DFT results

TeSeO4 (Cc) was studied in HSE, where its calculated least direct gap equals 4.32 eV and its calculated band gap with spin-orbit coupling equals 4.03 eV.
Within r²SCAN, a tetragonal GeHfTe(001) slab (P4/nmm) is found to have a surface energy of 0.06 J/m².
Within HSE, triclinic Mg7O16PdV8 (P-1) is found to have a density of 4.99 g/cm³ and an energy above competing phases of 143 meV/atom.
Within r²SCAN, a dilute Zn solute in trigonal Co7Ni2 (P-31m) is found to have a heat of solution of Zn of -0.03 eV, a heat of solution of Zn at saturation of 0.39 eV and a change of volume by one atom of Zn of 2.7 Å³.
Within optB86b-vdW, orthorhombic Ca2CdP2 (Cmc21) is found to have a formation energy of -0.99 eV per atom.
CaZn2AlSi (Imm2) was studied in r²SCAN, where its volume equals 18.2 Å³ per atom.
TlAgGa2Al8S16 (I-4m2) was studied in HSE, where its net magnetic moment equals 0.00 μB per atom.
Within r²SCAN, monoclinic CCo2Si2Y2 (C2/m) is found to have a volume of 15.3 Å³ per atom.
a trigonal Ba8O48Pt8Te7W(0001) slab (P312) was studied in r²SCAN (remark: may be polar), where its surface energy equals 1.71 J/m².
A P-on-O substitution (P_O) in dry ice (carbon dioxide) was studied in r2SCAN+rVV10, against HSE06's band edges (remark: relaxed again to a volume 8% smaller than its try's), where its defect's donor level, below the conduction-band bottom equals 6.23 eV, its defect's acceptor level, above the valence-band top equals 5.92 eV, its defect's deepest level, from the nearer band edge equals 2.82 eV, its peak of the defect's emission equals 5.53 eV and its defect's classical barrier to capture equals 19.66 eV.
Within B3LYP, tetragonal AlCuS4Zn2 (I-42m) is found to have a net magnetic moment of 0.00 μB per atom.
monoclinic gallium tantalate (C2/m) was studied in r²SCAN, where its calculated band gap equals 4.68 eV. As measured, GaTaO4 (P2/c) has a band gap of 4.61 eV (powder, diffuse reflectance).
monoclinic MgO4Te (P21/c) was studied in r²SCAN, where its formation energy equals -1.77 eV per atom.
CuPtSbS3 (P212121) was studied in HSE06 with spin-orbit coupling where it matters, averaged at 300 K, over all directions, where its mean hole mass in HSE06 equals 1.08 mₑ.
manganochromite (manganese chromite) was studied in r²SCAN, where its density equals 4.96 g/cm³, its energy above competing phases equals -36 meV/atom and its cohesive energy equals 5.42 eV/atom. When it is measured, the density is 4.97 g/cm³ (spinel).
orthorhombic MnRh5Zn6 (Immm) was studied in r²SCAN, where its largest atomic moment equals 4.03 μB, its magnetisation equals 0.00 T, its size of the spin polarisation at Fermi level equals 0.00 % and its lead of parallel spins over the best other order equals -51 meV per magnetic atom.
body-centered cubic vanadium was studied in r²SCAN, where its formation energy equals 0.00 eV per atom.
Within the study of adsorption in HSE06 (starting from r2SCAN's structures), a cubic GaLi2Ni(111) slab (F-43m) is found to have an adsorption energy of H by HSE06 of -0.57 eV, an adsorption energy of S by HSE06 of -2.00 eV and an adsorption energy of H less that of S by HSE06 of 1.43 eV.
orthorhombic BiSbSe3 (Pnma) was studied in the Wannier-Mott model (on r2SCAN's masses and permittivity) (remark: by the Wannier-Mott model), where its calculated binding energy of the exciton that the optical gap counts equals 0.03 eV.
monoclinic Co3In2O8 (C2/m) was studied in GGA-PBEsol, where its net magnetic moment equals 0.08 μB per atom.
Within DD-r2SCANH with spin-orbit coupling, monoclinic P2SiSr (C2/c) is found to have an excess of the least direct gap over the band gap by DD-r2SCANH of 0.03 eV.
Within HSE06, as a correction to r2SCAN+rVV10, a stannite Cu2SiTe4Zn(001) slab (remark: about 0.3 eV more on a face of like energy) is found to have an ionisation energy by HSE06 of 4.78 eV and an electron affinity by HSE06 of 3.75 eV.
Within HSEsol, orthorhombic Ga2SrTe4 (Cccm) is found to have a formation energy of -0.88 eV per atom.
a cubic Fe7Ni(310) slab (Im-3m) was studied in r²SCAN, where its surface energy equals 2.61 J/m².
Within r2SCAN+rVV10, orthorhombic In3N2Sr7 (Cmmm) is found to have a volume of 29.5 Å³ per atom.
orthorhombic Cs2F5Pr (Pnma) was studied in r2SCAN+rVV10, where its formation energy equals -3.71 eV per atom.
Within HSE, trigonal MgP2Zn2 (P-3m1) is found to have a calculated band gap of 1.25 eV.
Within r2SCAN+rVV10, a tetragonal GaNdSb2(110) slab (I-42d) is found to have a surface energy of 0.89 J/m².
a monoclinic calcium gallate(10-1) slab (P21) was studied in r²SCAN, where its surface energy equals 1.07 J/m².
a monoclinic dibarium trisilicate(102) slab (P21) was studied in r²SCAN, where its ionization potential equals 3.91 eV.
Within HSE, MgTe (F-43m) is found to have a calculated band gap of 3.26 eV. When it is measured, the band gap is 3.67 eV (2 K).
CdIn4As4Se (Pmn21) was studied in HSE, where its calculated band gap equals 0.45 eV.